First-principles data

When unstrained ZnO (phase not stated) is measured, the band gap is 3.35 eV (bulk, listed as optical band gap). Within GW (G0W0 from LDA), rock-salt ZnO (space group Fm-3m) (-1.6% biaxial strain in the (001) plane) is found to have a calculated band gap of 2.64 eV.
When unstrained Bi2SrO6 (P-31m) is measured, the volume is 15.77 Å³/atom (diffraction). Within MACE-MPA-0 (machine-learned potential), Bi2SrO6 (space group No. 162) (uniaxially strained by +1.5% along [0001]) is found to have a V/N of 17.0 A^3/atom.
A two-dimensional crystal of BiSbTa2O4S4 was studied in WC (remark: doubtful), where its CBM depth below vacuum equals 4.03 eV.
Within PW91, ordered W0.5Mo0.5O3 (space group No. 225) (+1% equibiaxial strain in (001)) is found to have a V/N of 14.3 A^3/atom.
Within SevenNet-l3i5 (machine-learned potential), Y2ZrN2S2 (space group P-6m2) is found to have an E_f of -1.48 eV per atom.
NbV2RuO8 (space group No. 8) was studied in PBEsol, where its minimum first-shell distance around Nb equals 1.794 Å and its distance from Nb to its farthest first-shell neighbor equals 2.238 Å.
PbSnSeTe (space group No. 160) was studied in rVV10, where its V/N equals 32.1 A^3/atom.
Within LDA, a two-dimensional crystal of SnS2 (tin disulfide) (in-plane strain: +0.75%, biaxial) (remark: without LO-TO splitting) is found to have a highest phonon wavenumber at q = 0 (without LO–TO splitting) of 356 cm-1.